Q: What does r2SCAN give for a (01-1)-oriented TaMo3O8 surface (P1, no. 1)?
A: The surface energy σ is 1.62 J/m2.

Task: estimate the optB86b-vdW result for PbS3 (P2_1/m, no. 11).
Answer: magnetic moment 0.00 μB per atom

Task: estimate the r2SCAN result for ZrSn3O8 (Pmn2_1, no. 31).
Answer: a-axis lattice thermal conductivity at room temperature (r2SCAN, phonon BTE) 33.88 W m⁻¹ K⁻¹, b-axis κ_l at room temperature obtained by solving the BTE with the r²SCAN functional 21.45 W m⁻¹ K⁻¹, c-axis phonon thermal conductivity κ_ph at room temperature (Boltzmann transport equation, r²SCAN meta-GGA) 21.62 W m⁻¹ K⁻¹, phonon mean free path at which the normalized cumulative κ_L reaches 0.5 (BTE with r2SCAN, T = 300 K) 60.8 nm, isotropic average of the lattice thermal conductivity tensor at room temperature without isotopic disorder (phonon Boltzmann equation, r2SCAN meta-GGA) 26.49 W m⁻¹ K⁻¹ and proportion of heat-carrying phonon scattering due to four-phonon interactions in an r2SCAN BTE calculation at room temperature 4.0 %

Q: What does PBEsol give for Ru2Ir (P63/mmc)?
A: The cell volume per atom is 13.6 Å3/atom.

Q: What does r2SCAN, with independent particles give for ReRu2Al3Ge2 (P4/mmm, no. 123) (gap: HSE06, wavelength: 193, period: 100, width: 30, height: 150)?
A: The n_film(193 nm) is 2.58 and the extinction coefficient k of the film at 193 nm is 2.81.

Q: What does r2SCAN+rVV10 give for a (10-10)-oriented PoTe surface (P3_221, no. 154)?
A: The ionisation energy is 4.81 eV.

Q: What does linear response in r2SCAN give for HfTiN2 (R-3m, no. 166)?
A: The λ_e-ph is 0.79.

Q: What does r2SCAN+rVV10 give for Na2NbSe3 (C2/m)?
A: The cell volume per atom is 22.4 Å3/atom.

Q: What does r2SCAN give for Pt2HfO6 (Cmmm, no. 65)?
A: The crystallographic density D_x is 10.68 g/cm^3, the E_hull (compound itself excluded from the hull) is 57 meV per atom and the cohesive energy per atom is 5.49 eV/atom.

Q: What does HSE06 give for Sn4WO11 (P-1, no. 2)?
A: The calculated minimum direct band gap is 3.51 eV and the calculated SOC-corrected band gap is 3.47 eV.

Task: estimate the r2SCAN result for Cu22OTe16 (Cm, no. 8).
Answer: cell volume per atom 20.4 Å3/atom

Task: estimate the r2SCAN result for Cs2Cu3SnF12 (P2_1/c, no. 14).
Answer: maximum local magnetic moment 0.76 μ_B, saturation magnetization 0.00 T and ferromagnetic stabilization energy relative to the lowest competing magnetic order -33 meV per magnetic atom
As measured, Cs2Cu3SnF12 (P21/c) has an ordered moment of 0.52 μB (monoclinic low-temperature phase, for Cu, 10 K, neutron powder diffraction).

Task: estimate the r2SCAN, with HSE06's ε∞ result for CaOs2O6 (P-31m, no. 162).
Answer: highest phonon frequency at Γ with the non-analytical term correction 710 cm-1 and static birefringence 1.12

Q: What does r2SCAN give for Cs3Al3Si20 (Pm-3n, no. 223)?
A: The formation energy is -0.07 eV/atom.

Q: What does r2SCAN give for Cu3HfTa3O11 (C2/c, no. 15)?
A: The bulk modulus is 206 GPa.

Q: What does HSE06 give for MnSc2Se2S2 (Cm, no. 8)?
A: The HSE06 birefringence at 248 nm is 0.312 and the refractive index n at 248 nm from the HSE06 band structure is 2.71.

Task: estimate the r2SCAN result for Ba4IrO6 (R-3c).
Answer: maximum local magnetic moment 0.46 μ_B, saturation magnetization 0.00 T and ferromagnetic stabilization energy relative to the lowest competing magnetic order -3 meV per magnetic atom

Task: estimate the r2SCAN result for Cs4Hg3Zn3Ge2Se12 (C2, no. 5).
Answer: a-axis lattice thermal conductivity at room temperature (r2SCAN, phonon BTE) 0.31 W m⁻¹ K⁻¹, b-axis κ_l at room temperature obtained by solving the BTE with the r²SCAN functional 0.30 W m⁻¹ K⁻¹, c-axis phonon thermal conductivity κ_ph at room temperature (Boltzmann transport equation, r²SCAN meta-GGA) 0.21 W m⁻¹ K⁻¹, phonon mean free path at which the normalized cumulative κ_L reaches 0.5 (BTE with r2SCAN, T = 300 K) 25.2 nm, isotropic average of the lattice thermal conductivity tensor at room temperature without isotopic disorder (phonon Boltzmann equation, r2SCAN meta-GGA) 0.27 W m⁻¹ K⁻¹ and proportion of heat-carrying phonon scattering due to four-phonon interactions in an r2SCAN BTE calculation at room temperature 20.6 %

Q: What does r2SCAN give for Pd3B2 (R-3c, no. 167)?
A: The cell volume per atom is 11.9 Å3/atom.

Task: estimate the r2SCAN result for NiAs-type magnesium selenide.
Answer: cell volume per atom 20.6 Å3/atom

Task: estimate the r2SCAN result for a (110)-oriented chalcopyrite BeSnP2 surface.
Answer: surface energy σ 1.00 J/m2

Q: What does r2SCAN give for the (011) surface of TiSi39C40 (Pmm2) (remark: may be polar)?
A: The surface energy σ is 3.97 J/m2.

Task: estimate the r2SCAN, of the electrons alone, at long wavelengths result for Ca3CdO4 (R-3m, no. 166).
Answer: birefringence magnitude 0.027 and optical refractive index 1.967

Q: What does Eliashberg theory (on r2SCAN's linear response, with PBEsol's spin-orbit correction) give for BiIn2Se4 (Imma, no. 74)?
A: The γ (r2SCAN, with SOC correction if any) is 9.87 mJ/(mol K²), the r2SCAN superconducting critical temperature from the anisotropic Eliashberg equations with any spin–orbit coupling (SOC) correction applied is 5.7 K, the λ_e-ph is 1.13, the superconducting transition temperature from isotropic Eliashberg theory is 5.6 K, the r2SCAN Fermi-surface spread of the superconducting gap Δ_k, including any spin-orbit correction is 41 % and the clean-limit λ_L (r2SCAN, SOC-corrected where applicable) is 98 nm.